Relaxed structures from a DFT study of Nb on Mg's site in MgF2 (P42/mnm)

They can include metastable forms and reference structures, such as a clean host or a free molecule. Learned potentials proposed many of the starting structures, and made any amorphous part.

A periodic cell (F52Mg25Nb, charge +3), relaxed in r2SCAN with forces of up to 0.13 eV/Å left:
78
Lattice="9.2388 0 -3.0447 0 4.6194 -9.1341 4.6194 9.2388 0" pbc="T T T"
F 8.347 5.504 -10.737
F 10.198 8.257 -10.669
F 10.163 12.932 -10.672
Mg 6.786 7.058 -10.641
F 8.393 10.044 -10.617
Mg 11.42 11.439 -10.56
F 6.041 6.015 -9.163
F 10.619 5.981 -9.211
F 7.873 7.752 -9.164
Mg 4.6 9.294 -9.154
F 7.811 12.478 -9.155
F 12.468 12.499 -9.205
Mg 4.652 4.618 -9.141
F 1.354 5.968 -9.139
F 3.217 7.843 -9.146
Mg 9.295 9.116 -9.103
F 10.62 10.586 -9.051
F 6 10.726 -9.143
Mg 9.243 4.612 -8.909
F 3.68 5.534 -7.663
F 5.532 8.36 -7.679
F 12.974 10.213 -7.69
F 5.518 12.968 -7.707
F 5.521 3.704 -7.61
Mg 6.92 6.938 -7.595
F 10.176 8.271 -7.57
F 8.383 10.05 -7.619
F 3.694 10.202 -7.649
Mg 7.094 11.432 -7.623
Mg 11.537 11.561 -7.585
F 8.286 5.498 -7.528
Mg 2.459 7.028 -7.535
F 10.612 5.96 -6.153
Mg 4.661 9.282 -6.164
F 3.186 3.253 -6.134
Mg 4.595 4.659 -6.116
F 5.996 6.041 -6.097
F 7.869 7.814 -6.081
Mg 9.267 9.198 -6.062
F 6.024 10.696 -6.15
F 7.836 3.165 -6.029
Mg 9.201 4.576 -6.014
F 3.251 7.898 -6.026
F 10.674 10.606 -6.044
F 5.579 8.358 -4.653
Mg 2.327 2.295 -4.593
Mg 6.767 2.427 -4.556
F 5.48 3.81 -4.557
F 3.686 5.586 -4.609
Mg 11.404 6.829 -4.644
Mg 2.312 6.929 -4.567
Mg 6.944 6.918 -4.583
F 8.342 10.152 -4.567
F 8.342 0.891 -4.484
F 0.89 3.642 -4.484
F 10.171 3.656 -4.53
F 8.331 5.496 -4.497
F 10.183 8.323 -4.516
Mg 4.625 9.239 -3.268
F 3.244 3.271 -3.129
Mg 4.567 4.744 -3.074
Nb 9.234 0.007 -3.047
F 1.399 1.355 -2.972
F 6.055 1.378 -3.024
F 7.868 3.125 -3.035
Mg 9.265 4.562 -3.023
F 10.646 6.014 -3.032
F 5.988 6.109 -3.013
F 7.821 7.843 -3.015
F 3.246 7.872 -2.968
F 12.501 7.899 -3.036
Mg 9.211 9.239 -3.037
Mg 2.444 2.419 -1.619
F 5.47 3.813 -1.563
F 3.702 0.926 -1.506
F 3.665 5.6 -1.507
Mg 7.077 6.8 -1.537
F 5.512 8.356 -1.43

A periodic cell (F52Mg25Nb, charge +1, atomic moments summing to 1.7 μB), relaxed in r2SCAN with forces of up to 0.35 eV/Å left:
78
Lattice="9.2388 0 -3.0447 0 4.6194 -9.1341 4.6194 9.2388 0" pbc="T T T"
F 10.169 8.307 -10.655
F 10.143 12.933 -10.654
F 8.326 5.53 -10.566
Mg 6.881 6.968 -10.644
F 8.339 10.111 -10.641
Mg 11.482 11.485 -10.612
F 12.442 12.468 -9.152
Nb 0.007 4.623 -9.132
Mg 4.623 4.625 -9.135
F 6.015 6.024 -9.137
F 10.641 6.021 -9.15
F 1.465 6.071 -9.136
F 7.841 7.819 -9.137
F 3.241 7.858 -9.138
Mg 9.25 9.192 -9.121
Mg 4.626 9.268 -9.144
F 10.618 10.613 -9.104
F 5.999 10.699 -9.136
F 7.805 12.485 -9.138
Mg 9.251 4.606 -9.005
F 12.951 10.179 -7.67
F 5.517 3.711 -7.62
F 3.709 5.539 -7.617
F 8.317 5.526 -7.569
Mg 6.925 6.932 -7.604
Mg 2.386 6.984 -7.573
F 5.538 8.346 -7.639
F 10.155 8.308 -7.599
F 8.337 10.119 -7.621
F 3.702 10.162 -7.625
Mg 6.987 11.513 -7.593
Mg 11.533 11.557 -7.61
F 0.951 3.674 -7.447
F 3.243 3.213 -6.082
F 7.815 3.229 -6.09
Mg 4.621 4.629 -6.093
Mg 9.22 4.602 -6.055
F 6.015 6.025 -6.091
F 10.622 5.992 -6.117
F 7.848 7.832 -6.087
F 3.24 7.865 -6.062
Mg 9.242 9.228 -6.086
Mg 4.642 9.255 -6.124
F 6.048 10.628 -6.088
F 10.619 10.644 -6.096
F 12.911 10.182 -4.731
Mg 2.33 2.3 -4.568
Mg 6.875 2.344 -4.585
F 5.525 3.739 -4.557
F 10.161 3.696 -4.554
F 3.708 5.549 -4.579
Mg 2.312 6.929 -4.567
Mg 6.938 6.925 -4.574
Mg 11.476 6.873 -4.607
F 5.545 8.331 -4.609
F 10.154 8.319 -4.561
F 8.346 10.146 -4.559
F 0.912 3.678 -4.509
F 8.325 5.511 -4.539
Mg 4.613 9.252 -3.173
F 3.245 3.244 -3.073
Mg 4.613 4.665 -3.057
F 1.42 1.39 -3.026
F 6.058 1.372 -3.04
F 7.863 3.159 -3.042
Mg 9.238 4.589 -3.034
F 6.021 6.038 -3.041
F 10.622 6 -3.04
F 3.222 7.837 -3.028
F 7.848 7.833 -3.042
F 12.397 7.787 -3.042
Mg 9.239 9.233 -3.044
Mg 2.38 2.372 -1.565
F 5.537 8.328 -1.612
F 3.72 0.925 -1.525
F 5.524 3.747 -1.537
F 3.694 5.551 -1.522
Mg 6.983 6.89 -1.535

A periodic cell (F52Mg25Nb, charge -1), relaxed in r2SCAN:
78
Lattice="9.2388 0 -3.0447 0 4.6194 -9.1341 4.6194 9.2388 0" pbc="T T T"
Nb 13.82 13.819 -12.105
F 8.317 10.142 -10.657
Mg 11.654 11.66 -10.676
F 10.167 12.965 -10.658
Mg 6.96 6.952 -10.645
F 10.16 8.352 -10.62
F 8.514 5.861 -10.361
F 10.645 10.669 -9.162
F 7.886 12.432 -9.158
Mg 4.627 4.623 -9.127
Mg 9.249 4.629 -9.079
F 6.023 6.024 -9.136
F 10.684 6.071 -9.053
F 3.235 7.849 -9.121
F 7.768 7.951 -9.075
Mg 4.616 9.245 -9.143
Mg 9.238 9.274 -9.127
F 6.049 10.595 -9.11
F 1.483 6.095 -9.016
F 12.459 12.464 -9.002
F 5.523 3.713 -7.605
F 8.308 5.529 -7.557
F 3.753 5.551 -7.583
Mg 6.916 6.931 -7.611
Mg 11.549 6.934 -7.61
F 5.497 8.313 -7.603
F 10.14 8.353 -7.603
F 12.928 10.134 -7.639
F 3.716 10.166 -7.624
F 8.328 10.175 -7.605
Mg 11.512 11.521 -7.59
Mg 6.949 11.595 -7.609
Mg 2.346 6.963 -7.541
F 1.261 3.921 -7.313
F 7.804 3.196 -6.061
Mg 4.628 4.603 -6.073
Mg 9.196 4.57 -6.073
F 6.026 6.004 -6.077
F 10.587 5.962 -6.149
F 7.81 7.845 -6.092
F 3.246 7.87 -6.058
Mg 9.199 9.243 -6.091
Mg 4.628 9.268 -6.106
F 6.026 10.649 -6.097
F 10.545 10.667 -6.096
F 3.322 3.142 -6.024
F 12.728 10.025 -4.803
Mg 11.438 6.819 -4.65
Mg 2.305 2.296 -4.553
F 5.534 3.692 -4.559
F 10.143 3.693 -4.552
F 3.717 5.512 -4.558
F 8.349 5.534 -4.564
Mg 6.929 6.918 -4.56
F 5.534 8.324 -4.609
F 10.073 8.281 -4.601
Mg 6.9 2.263 -4.546
F 0.906 3.683 -4.513
F 8.294 10.112 -4.542
F 12.326 7.729 -3.283
F 7.811 3.251 -3.064
F 6.057 5.939 -3.074
F 3.168 7.774 -3.086
Mg 4.583 9.195 -3.094
F 1.379 1.378 -3.041
F 5.955 1.426 -3.013
F 3.219 3.183 -3.026
Mg 4.623 4.583 -3.047
Mg 9.239 4.609 -3.02
F 10.614 5.994 -3.026
F 7.835 7.816 -3.036
Mg 9.233 9.213 -3.04
F 5.431 8.123 -1.752
F 3.67 5.466 -1.557
F 3.688 0.886 -1.509
Mg 2.295 2.283 -1.496
F 5.529 3.704 -1.514
Mg 6.905 6.902 -1.517

A periodic cell (F52Mg25Nb, charge -1, atomic moments summing to 2.1 μB), relaxed in r2SCAN with forces of up to 0.25 eV/Å left:
78
Lattice="9.2388 0 -3.0447 0 4.6194 -9.1341 4.6194 9.2388 0" pbc="T T T"
Mg 6.898 6.937 -10.636
F 10.151 8.316 -10.638
F 8.335 10.127 -10.646
Mg 11.489 11.503 -10.626
F 10.121 12.93 -10.629
F 8.249 5.546 -10.416
Nb 0.007 4.62 -9.135
Mg 4.6 4.637 -9.13
F 5.973 6.048 -9.108
F 10.645 6.037 -9.118
F 1.591 6.105 -9.14
F 3.263 7.891 -9.134
F 7.818 7.851 -9.114
Mg 9.229 9.215 -9.121
Mg 4.637 9.28 -9.144
F 10.617 10.614 -9.106
F 6.038 10.662 -9.138
F 12.438 12.442 -9.118
F 7.833 12.468 -9.131
Mg 9.233 4.617 -9.025
F 12.946 10.163 -7.665
F 5.523 3.716 -7.62
F 3.726 5.546 -7.584
F 8.314 5.533 -7.552
Mg 6.917 6.934 -7.603
Mg 2.361 6.972 -7.587
F 5.536 8.349 -7.622
F 10.146 8.32 -7.602
F 8.326 10.138 -7.611
F 3.706 10.162 -7.615
Mg 6.954 11.546 -7.598
Mg 11.533 11.55 -7.606
F 0.977 3.688 -7.37
F 3.266 3.2 -6.074
F 7.812 3.238 -6.097
Mg 4.632 4.619 -6.087
Mg 9.229 4.6 -6.059
F 6.02 6.02 -6.085
F 10.627 5.995 -6.109
F 7.843 7.838 -6.093
F 3.235 7.862 -6.07
Mg 9.231 9.238 -6.091
Mg 4.633 9.258 -6.119
F 6.051 10.62 -6.081
F 10.597 10.657 -6.104
F 12.886 10.17 -4.808
Mg 2.33 2.308 -4.573
Mg 6.909 2.312 -4.58
F 5.537 3.719 -4.567
F 10.156 3.696 -4.563
F 3.717 5.538 -4.576
F 8.327 5.508 -4.556
Mg 2.312 6.929 -4.566
Mg 6.946 6.924 -4.575
Mg 11.501 6.885 -4.592
F 5.549 8.325 -4.627
F 10.137 8.312 -4.593
F 8.339 10.141 -4.558
F 0.917 3.695 -4.513
Mg 4.631 9.24 -3.154
F 1.425 1.416 -3.06
F 3.246 3.243 -3.071
Mg 4.634 4.642 -3.057
F 6.045 6.006 -3.064
F 3.218 7.822 -3.059
F 7.89 7.81 -3.07
F 6.03 1.389 -3.047
F 7.825 3.196 -3.04
Mg 9.226 4.578 -3.034
F 10.6 5.967 -3.044
F 12.271 7.752 -3.038
Mg 9.262 9.22 -3.049
F 5.614 8.312 -1.762
Mg 2.373 2.354 -1.551
F 3.742 0.928 -1.55
F 5.528 3.731 -1.532
F 3.711 5.541 -1.54
Mg 6.965 6.921 -1.542

A periodic cell (F52Mg25Nb, charge -3, atomic moments summing to 1.5 μB), relaxed in r2SCAN with forces of up to 0.15 eV/Å left:
78
Lattice="9.2388 0 -3.0447 0 4.6194 -9.1341 4.6194 9.2388 0" pbc="T T T"
F 8.368 10.077 -10.656
Mg 11.611 11.562 -10.652
Mg 6.994 6.842 -10.624
F 10.342 8.462 -10.568
F 10.154 12.915 -10.624
F 7.853 5.183 -10.216
Mg 9.295 4.583 -9.161
Nb 0.41 5.079 -9.157
Mg 4.536 4.685 -9.147
F 5.891 6.136 -9.054
F 3.281 7.833 -9.148
F 7.886 7.832 -9.088
Mg 4.646 9.171 -9.126
Mg 9.311 9.218 -9.133
F 6.101 10.524 -9.14
F 10.652 10.662 -9.116
F 7.921 12.35 -9.149
F 12.606 12.261 -9.057
F 10.643 6.018 -8.934
F 5.565 3.715 -7.66
Mg 2.214 6.754 -7.704
F 8.356 5.527 -7.58
Mg 6.952 6.898 -7.603
F 5.593 8.332 -7.567
F 10.223 8.35 -7.585
F 3.77 10.13 -7.611
F 8.38 10.116 -7.617
F 12.948 10.063 -7.596
Mg 6.96 11.485 -7.64
Mg 11.589 11.522 -7.607
F 3.855 5.586 -7.518
F 5.554 12.772 -7.531
F 3.242 3.211 -6.166
F 7.831 3.299 -6.151
Mg 4.656 4.612 -6.109
Mg 9.31 4.655 -6.11
F 10.744 6.021 -6.101
F 3.279 7.804 -6.09
F 7.864 7.868 -6.107
Mg 4.643 9.217 -6.07
Mg 9.295 9.229 -6.096
F 6.108 10.569 -6.094
F 10.629 10.668 -6.13
F 6.118 5.96 -6.045
F 12.861 10.25 -4.801
F 5.321 3.545 -4.667
Mg 2.412 2.343 -4.606
Mg 6.937 2.408 -4.6
F 0.973 3.71 -4.574
F 10.174 3.748 -4.64
F 8.534 5.715 -4.646
Mg 7.013 6.915 -4.559
Mg 2.415 6.95 -4.555
F 5.568 8.263 -4.578
F 10.195 8.299 -4.599
F 8.432 10.149 -4.593
F 3.793 5.522 -4.548
Mg 11.615 6.88 -4.54
F 7.376 3.894 -3.471
F 6.081 10.582 -3.318
F 6.112 1.422 -3.096
F 6.049 6.013 -3.087
F 12.412 7.803 -3.053
Mg 9.358 9.218 -3.066
F 3.238 3.21 -3.035
Mg 9.239 4.415 -3.044
Mg 4.705 4.541 -3.048
F 10.66 5.965 -3.028
F 3.273 7.832 -3.029
F 7.897 7.839 -3.034
Mg 4.729 9.221 -2.989
F 8.659 2.357 -2.485
F 3.904 0.968 -1.649
F 5.481 8.044 -1.567
Mg 2.217 2.103 -1.479
F 5.605 3.671 -1.508
F 3.795 5.495 -1.535
Mg 6.984 6.854 -1.539

A periodic cell (F52Mg25Nb, charge -2, atomic moments summing to 0.8 μB), relaxed in r2SCAN with forces of up to 0.15 eV/Å left:
78
Lattice="9.2388 0 -3.0447 0 4.6194 -9.1341 4.6194 9.2388 0" pbc="T T T"
Mg 7.039 6.974 -10.708
Mg 11.599 11.532 -10.656
F 10.251 8.398 -10.576
F 8.381 10.138 -10.637
F 10.204 12.929 -10.644
F 8.168 5.382 -10.368
F 6.057 10.583 -9.152
Mg 9.311 4.56 -9.086
Mg 4.625 4.652 -9.148
Nb 0.249 5.021 -9.11
F 6.026 6.049 -9.122
F 3.211 7.817 -9.111
F 7.897 7.858 -9.132
Mg 4.593 9.181 -9.122
Mg 9.313 9.245 -9.119
F 10.672 10.656 -9.11
F 7.91 12.398 -9.135
F 12.536 12.37 -9.081
F 10.691 5.954 -8.951
Mg 2.175 6.723 -7.696
F 5.568 3.702 -7.64
F 8.373 5.518 -7.58
F 3.822 5.552 -7.578
Mg 6.967 6.902 -7.633
F 5.586 8.316 -7.604
F 10.225 8.331 -7.595
F 3.754 10.128 -7.599
F 8.375 10.124 -7.603
F 12.969 10.095 -7.643
Mg 6.953 11.496 -7.63
Mg 11.594 11.536 -7.588
F 5.545 12.825 -7.538
F 3.213 3.217 -6.14
F 7.844 3.295 -6.095
Mg 4.634 4.613 -6.114
Mg 9.312 4.644 -6.085
F 6.098 5.974 -6.074
F 10.71 6.028 -6.09
F 3.263 7.784 -6.104
F 7.887 7.837 -6.109
Mg 4.64 9.194 -6.105
Mg 9.312 9.222 -6.091
F 6.089 10.573 -6.087
F 10.658 10.65 -6.111
F 12.892 10.186 -4.846
F 5.363 3.543 -4.699
Mg 2.406 2.309 -4.574
F 10.185 3.735 -4.616
F 8.443 5.598 -4.591
Mg 2.415 6.922 -4.555
Mg 6.994 6.913 -4.569
F 5.572 8.28 -4.614
F 10.218 8.302 -4.581
F 8.424 10.132 -4.586
Mg 6.987 2.404 -4.545
F 0.953 3.662 -4.527
F 3.801 5.503 -4.536
Mg 11.618 6.874 -4.543
F 7.165 3.891 -3.179
F 6.094 10.56 -3.208
F 6.13 1.398 -3.069
F 6 6.098 -3.057
F 7.917 7.828 -3.057
Mg 4.694 9.201 -3.084
Mg 9.345 9.224 -3.058
F 3.257 3.177 -3.017
Mg 4.76 4.513 -3.04
Mg 9.198 4.454 -3.037
F 10.653 5.964 -3.032
F 3.295 7.8 -3.038
F 12.493 7.758 -3.045
F 8.709 2.381 -2.88
F 3.839 0.907 -1.599
F 5.608 8.288 -1.581
F 3.777 5.486 -1.546
Mg 6.983 6.905 -1.532
Mg 2.214 2.122 -1.444
F 5.496 3.612 -1.418

A periodic cell (F52Mg25Nb, atomic moments summing to 2.4 μB), relaxed in r2SCAN with forces of up to 0.15 eV/Å left:
78
Lattice="9.2388 0 -3.0447 0 4.6194 -9.1341 4.6194 9.2388 0" pbc="T T T"
Mg 6.901 6.947 -10.635
F 10.159 8.321 -10.639
F 8.334 10.123 -10.645
Mg 11.498 11.504 -10.631
F 10.134 12.936 -10.634
F 8.276 5.568 -10.451
Mg 4.611 4.638 -9.131
F 10.655 6.035 -9.128
F 1.554 6.127 -9.136
F 5.983 6.05 -9.115
F 3.272 7.892 -9.135
F 7.82 7.86 -9.117
Mg 9.24 9.215 -9.122
Mg 4.641 9.282 -9.142
F 10.623 10.62 -9.112
F 6.027 10.68 -9.136
F 7.829 12.477 -9.133
F 12.445 12.452 -9.129
Mg 9.242 4.621 -9.039
F 12.956 10.165 -7.656
F 5.525 3.716 -7.622
F 3.725 5.544 -7.593
F 8.324 5.536 -7.564
Mg 6.925 6.936 -7.604
Mg 2.37 6.979 -7.59
F 10.153 8.321 -7.603
F 5.545 8.354 -7.624
F 8.335 10.138 -7.615
F 3.714 10.162 -7.611
Mg 6.969 11.54 -7.594
Mg 11.541 11.553 -7.61
F 0.97 3.673 -7.404
F 3.268 3.203 -6.073
F 7.813 3.245 -6.098
Mg 4.635 4.624 -6.089
Mg 9.232 4.606 -6.063
F 6.025 6.024 -6.087
F 10.632 5.999 -6.107
F 7.849 7.84 -6.09
F 3.242 7.864 -6.07
Mg 9.24 9.239 -6.088
Mg 4.642 9.257 -6.114
F 6.061 10.619 -6.079
F 10.607 10.659 -6.104
F 12.903 10.191 -4.773
Mg 2.334 2.309 -4.566
Mg 6.906 2.323 -4.582
F 5.539 3.724 -4.562
F 10.16 3.701 -4.566
F 3.721 5.541 -4.575
F 8.328 5.508 -4.553
Mg 2.318 6.931 -4.566
Mg 6.948 6.927 -4.572
Mg 11.504 6.885 -4.587
F 5.55 8.327 -4.612
F 10.149 8.319 -4.584
F 8.349 10.146 -4.556
F 0.919 3.698 -4.52
F 3.252 3.243 -3.064
Mg 4.634 4.647 -3.055
F 6.055 6.002 -3.06
F 3.218 7.828 -3.05
F 7.891 7.812 -3.062
Mg 4.632 9.242 -3.135
F 1.43 1.411 -3.049
F 6.045 1.385 -3.043
F 7.848 3.182 -3.04
Mg 9.232 4.581 -3.035
F 10.601 5.971 -3.042
F 12.32 7.736 -3.04
Mg 9.263 9.225 -3.046
F 5.598 8.293 -1.725
F 3.741 0.927 -1.543
Mg 2.376 2.358 -1.546
F 5.54 3.739 -1.532
F 3.715 5.542 -1.538
Mg 6.972 6.916 -1.542
Nb 0.009 0.004 -0.005

A periodic cell (F52Mg25Nb, charge +2, atomic moments summing to 0.9 μB), relaxed in r2SCAN with forces of up to 0.13 eV/Å left:
78
Lattice="9.2388 0 -3.0447 0 4.6194 -9.1341 4.6194 9.2388 0" pbc="T T T"
F 10.184 8.286 -10.668
F 10.163 12.932 -10.669
F 8.345 5.504 -10.625
Mg 6.853 6.995 -10.646
F 8.364 10.087 -10.634
Mg 11.453 11.457 -10.58
F 6.031 6.017 -9.151
F 10.639 6.009 -9.18
F 7.858 7.787 -9.152
Mg 4.619 9.267 -9.153
F 12.454 12.469 -9.175
Mg 4.644 4.618 -9.14
F 1.383 5.984 -9.141
F 3.221 7.835 -9.145
Mg 9.266 9.16 -9.114
F 10.619 10.596 -9.076
F 5.986 10.721 -9.145
F 7.801 12.493 -9.15
Mg 9.244 4.613 -8.979
F 5.536 8.351 -7.658
F 12.967 10.186 -7.669
F 0.903 3.725 -7.581
F 5.523 3.703 -7.617
F 3.692 5.534 -7.645
F 8.303 5.506 -7.556
Mg 6.925 6.933 -7.602
F 10.165 8.29 -7.59
F 8.353 10.094 -7.622
F 3.699 10.178 -7.644
Mg 7.026 11.486 -7.617
Mg 11.541 11.554 -7.598
Mg 2.425 7.009 -7.548
F 3.211 3.236 -6.115
F 7.841 3.182 -6.06
Mg 4.614 4.638 -6.106
F 6.01 6.029 -6.097
F 10.619 5.971 -6.141
F 7.863 7.822 -6.088
Mg 9.257 9.214 -6.08
Mg 4.655 9.268 -6.14
F 10.659 10.616 -6.069
F 6.03 10.67 -6.124
Mg 9.217 4.584 -6.043
F 3.251 7.882 -6.043
Mg 2.33 2.298 -4.587
Mg 6.842 2.369 -4.569
F 5.516 3.76 -4.562
F 3.706 5.561 -4.596
Mg 11.448 6.844 -4.638
Mg 2.316 6.926 -4.57
Mg 6.947 6.919 -4.584
F 5.57 8.345 -4.628
F 8.348 10.149 -4.568
F 12.962 10.129 -4.604
F 0.903 3.665 -4.514
F 10.174 3.674 -4.539
F 8.335 5.501 -4.526
F 10.181 8.32 -4.541
Mg 4.629 9.238 -3.205
F 3.252 3.257 -3.108
Mg 4.605 4.694 -3.071
F 1.417 1.384 -3.01
F 6.071 1.36 -3.035
F 7.886 3.13 -3.041
Mg 9.253 4.586 -3.032
F 10.65 6.018 -3.041
F 6.014 6.065 -3.033
F 3.233 7.843 -3.006
F 7.843 7.833 -3.035
F 12.493 7.869 -3.044
Mg 9.228 9.234 -3.046
Mg 2.419 2.394 -1.605
F 5.506 3.765 -1.552
F 5.53 8.346 -1.561
F 3.711 0.921 -1.517
F 3.686 5.566 -1.516
Mg 7.019 6.858 -1.538
Nb 4.628 9.238 -0.004

A periodic cell (F52Mg25Nb, charge +3), relaxed in r2SCAN with forces of up to 0.20 eV/Å left:
78
Lattice="9.2388 0 -3.0447 0 4.6194 -9.1341 4.6194 9.2388 0" pbc="T T T"
F 10.225 8.296 -10.655
F 8.328 9.979 -10.678
F 10.202 12.978 -10.63
Mg 6.726 6.941 -10.503
Mg 11.521 11.525 -10.543
F 8.169 5.392 -10.435
F 10.614 6.004 -9.18
Mg 4.627 4.583 -9.089
F 1.422 6.036 -9.113
F 7.86 7.741 -9.144
F 3.261 7.836 -9.121
Mg 9.264 9.146 -9.095
Mg 4.637 9.283 -9.114
F 10.603 10.612 -9.104
F 5.998 10.713 -9.119
F 7.845 12.435 -9.137
F 12.518 12.424 -9.101
F 5.961 6.015 -9.031
Mg 9.287 4.566 -8.91
F 0.785 3.938 -7.803
F 5.538 3.689 -7.572
F 3.679 5.506 -7.609
Mg 11.537 6.908 -7.598
F 10.161 8.278 -7.578
F 5.565 8.364 -7.622
F 8.306 10.045 -7.614
F 3.706 10.192 -7.625
F 12.968 10.157 -7.624
Mg 7.029 11.48 -7.61
Mg 11.544 11.524 -7.594
F 8.306 5.474 -7.518
Mg 6.934 6.916 -7.534
Mg 2.479 7.015 -7.509
F 3.196 3.237 -6.106
Mg 4.612 4.634 -6.076
F 10.601 5.994 -6.072
Mg 9.221 9.18 -6.074
Mg 4.658 9.28 -6.117
F 10.569 10.614 -6.121
F 5.983 10.743 -6.122
F 7.834 3.141 -5.998
Mg 9.207 4.576 -5.993
F 6.01 6.012 -6.04
F 7.899 7.752 -6.024
F 3.272 7.873 -6.004
F 12.795 10.012 -4.734
Mg 2.331 2.287 -4.561
Mg 6.709 2.311 -4.647
F 3.67 5.531 -4.581
Mg 11.508 6.912 -4.629
F 5.635 8.371 -4.632
F 10.213 3.687 -4.497
F 5.558 3.794 -4.487
Mg 6.942 6.888 -4.531
F 10.208 8.363 -4.526
F 8.343 10.136 -4.542
F 0.934 3.665 -4.436
F 8.296 5.399 -4.413
Mg 4.674 9.182 -3.209
F 3.288 3.238 -3.09
Nb 9.025 0.419 -3.017
F 1.415 1.37 -2.952
F 6.078 1.395 -3.006
F 8.31 2.369 -3.014
Mg 4.571 4.735 -3.038
Mg 9.451 4.69 -3.001
F 10.72 6.129 -3.015
F 5.939 6.152 -2.969
F 3.29 7.792 -3.026
F 7.841 7.811 -2.973
F 12.466 8.104 -3.016
Mg 9.216 9.209 -3.018
Mg 2.466 2.398 -1.586
F 5.553 3.8 -1.555
F 3.744 0.921 -1.49
F 3.684 5.57 -1.466
Mg 7.03 6.818 -1.488
F 5.402 8.555 -1.275

A periodic cell (F52Mg25Nb, charge -1, atomic moments summing to 1.6 μB), relaxed in r2SCAN with forces of up to 0.21 eV/Å left:
78
Lattice="9.2388 0 -3.0447 0 4.6194 -9.1341 4.6194 9.2388 0" pbc="T T T"
Nb 9.397 4.969 -12.156
Mg 7.026 6.992 -10.709
Mg 11.586 11.511 -10.658
F 10.212 12.926 -10.655
F 10.268 8.401 -10.578
F 8.385 10.145 -10.629
F 8.198 5.363 -10.379
Mg 4.656 4.632 -9.149
F 6.043 6.045 -9.136
F 10.663 5.966 -9.065
F 3.228 7.823 -9.122
F 7.904 7.845 -9.141
Mg 4.613 9.21 -9.132
Mg 9.305 9.245 -9.117
F 6.048 10.622 -9.147
F 10.666 10.652 -9.108
F 7.895 12.421 -9.135
F 12.535 12.36 -9.088
Mg 9.286 4.539 -9.034
Mg 2.274 6.828 -7.668
F 5.569 3.701 -7.63
F 3.793 5.532 -7.602
F 8.369 5.51 -7.57
Mg 6.968 6.908 -7.629
F 5.585 8.323 -7.618
F 10.214 8.321 -7.602
F 3.743 10.115 -7.605
F 8.373 10.124 -7.598
F 12.966 10.096 -7.648
Mg 6.968 11.504 -7.62
Mg 11.583 11.528 -7.592
F 0.959 3.669 -7.541
F 3.213 3.215 -6.122
F 7.854 3.263 -6.089
Mg 4.628 4.615 -6.115
Mg 9.3 4.629 -6.064
F 6.079 5.982 -6.083
F 10.693 6.013 -6.106
F 3.269 7.779 -6.105
F 7.888 7.83 -6.106
Mg 4.645 9.199 -6.116
Mg 9.305 9.215 -6.087
F 6.063 10.603 -6.087
F 10.665 10.64 -6.097
F 12.911 10.156 -4.811
F 5.38 3.582 -4.676
Mg 2.389 2.29 -4.562
Mg 6.953 2.398 -4.557
F 10.191 3.707 -4.598
F 3.761 5.502 -4.557
F 8.434 5.583 -4.582
Mg 2.376 6.906 -4.575
Mg 6.992 6.906 -4.574
Mg 11.6 6.869 -4.56
F 5.581 8.29 -4.623
F 10.219 8.302 -4.576
F 8.408 10.128 -4.576
F 0.961 3.663 -4.509
F 7.235 3.822 -3.151
F 6.14 1.388 -3.062
F 6.003 6.086 -3.053
F 12.521 7.723 -3.05
F 3.283 7.792 -3.055
F 7.902 7.832 -3.055
Mg 4.672 9.185 -3.125
Mg 9.336 9.22 -3.056
F 6.074 10.572 -3.124
F 3.257 3.175 -3.022
Mg 4.721 4.543 -3.046
Mg 9.203 4.481 -3.029
F 10.653 5.963 -3.041
F 8.819 2.336 -2.853
F 3.818 0.894 -1.577
F 5.602 8.334 -1.574
Mg 2.301 2.199 -1.475
F 3.759 5.487 -1.55
Mg 6.987 6.907 -1.535
F 5.49 3.635 -1.44
